PET-OMAD-S (machine-learned potential) predicts that the Zr-Ti-Zn compound Zr₄TiZn₅ [No. 123] has an atomic volume of 17.2 A^3/atom.
HSE12s predicts that the rubidium sodium phosphide RbNa₂P [No. 59] has an atomic volume of 29.9 A^3/atom.
r²SCAN-L gives the calcium aluminum oxide Ca₃AlO [No. 221] an atomic volume of 22.2 A^3/atom.
GGA-PBEsol gives the manganese aluminum boride MnAlB [No. 10] an atomic volume of 10.8 A^3/atom.
PET-OMat-S (machine-learned potential) gives the sodium samarium telluride NaSmTe₂ [No. 166] an atomic volume of 33.3 A^3/atom.
r²SCAN+D3(BJ) predicts that S4 Se2 Sn2 Ta1 [No. 12] has an atomic volume of 23.5 A^3/atom.
MACE-MPA-0 (machine-learned potential) gives the iridium nickel germanide Ir₂NiGe₄ [No. 12] an atomic volume of 17.0 A^3/atom.
r²SCAN gives Pb2Si7Ge [Cm] an atomic volume of 23.6 A^3/atom.
MACE-MPA-0 (machine-learned potential) predicts that the titanium vanadium oxide TiVO₄ [No. 51] has an atomic volume of 11.8 A^3/atom.
LAK gives Ba2SrMg3O6 [C2] an atomic volume of 16.7 A^3/atom.
HSE predicts that SrScAgTe3 [Cmcm] has an atomic volume of 29.2 A^3/atom.
r²SCAN gives the scandium indium nitride ScInN₂ [No. 156] an atomic volume of 14.9 A^3/atom.
r²SCAN+D3(BJ)-ATM predicts that the strontium osmium oxide SrOs₂O₆ [No. 162] has an atomic volume of 13.8 A^3/atom.
r²SCAN gives NiTe (nickel(II) telluride) [No. 160] an atomic volume of 19.1 A^3/atom. As measured, NiTe (P63/mmc) has a volume of 18.45 Å³/atom (diffraction).
GGA-PBEsol predicts that the Mn-Fe-Co compound MnFe₃Co [No. 44] (remark: doubtful) has an atomic volume of 10.2 A^3/atom.
MACE-MPA-0 (machine-learned potential) predicts that Cu2 Hg1 S1 Se3 Sn1 [No. 8] has an atomic volume of 24.6 A^3/atom.
r²SCAN gives the ytterbium gold silicide YbAu₂Si₂ [No. 139] an atomic volume of 18.5 A^3/atom.
r²SCAN predicts that the Sc-Li-Al-Ga compound Sc₄Li₂AlGa₃ [No. 38] has an atomic volume of 19.5 A^3/atom.
SevenNet-0 (machine-learned potential) gives YBO2Se [Cmc21] an atomic volume of 20.0 A^3/atom.
MACE-MPA-0 (machine-learned potential) predicts that Pd4SeS7 [R3] has an atomic volume of 17.8 A^3/atom.
GGA-PBEsol gives the titanium cobalt nickel silicide Ti₂Co₃NiSi₄ [No. 21] an atomic volume of 12.5 A^3/atom.
r²SCAN gives the Ta-Au compound Ta₂Au [No. 129] an atomic volume of 17.7 A^3/atom.
r²SCAN+D3(BJ) gives 2H-tungsten diselenide an atomic volume of 20.5 A^3/atom. Experiment gives WSe2 (P63/mmc) a volume of 20.26 Å³/atom (diffraction).
GGA-PBEsol predicts that Se1 Te1 Zn2 [No. 8] has an atomic volume of 25.0 A^3/atom.
SevenNet-l3i5 (machine-learned potential) predicts that the zirconium niobium tantalum germanide Zr₂Nb₃TaGe₄ [No. 6] has an atomic volume of 17.9 A^3/atom.
r²SCAN predicts that Ca2BiF [P21/c] has an atomic volume of 26.3 A^3/atom.
MACE-MPA-0 (machine-learned potential) predicts that CaHgO2 [P63/mmc] has an atomic volume of 18.0 A^3/atom.
r²SCAN predicts that the Y-Rh-Zn-Au compound Y₆Rh₄Zn₅Au [No. 38] has an atomic volume of 20.4 A^3/atom.
PET-OMAD-S (machine-learned potential) predicts that As4 Ga4 In1 Sb1 [No. 44] has an atomic volume of 24.9 A^3/atom.
GGA-PBEsol gives the Ta-Mo compound Ta₅Mo [No. 164] an atomic volume of 17.2 A^3/atom.
GGA-PBEsol gives the lithium ruthenium oxide LiRuO₃ [No. 11] an atomic volume of 11.5 A^3/atom.
HSE predicts that the La-Ru-Cu-Au compound La₄RuCuAu₂ [No. 25] has an atomic volume of 26.5 A^3/atom.